C7H6Cl4N2O2 (Cc): calculated and measured properties

Volume: experiment: 13.28 Å³/atom (295 K, diffraction) | calculated: HSE06+D3 13.37 Å³/atom; rVV10 12.78 Å³/atom; PET-OMat-S+D3(BJ) (machine-learned potential) 13.2 Å³/atom; LDA 11.99 Å³/atom; r²SCAN+rVV10 12.8 Å³/atom; r²SCAN+D3(BJ) 12.98 Å³/atom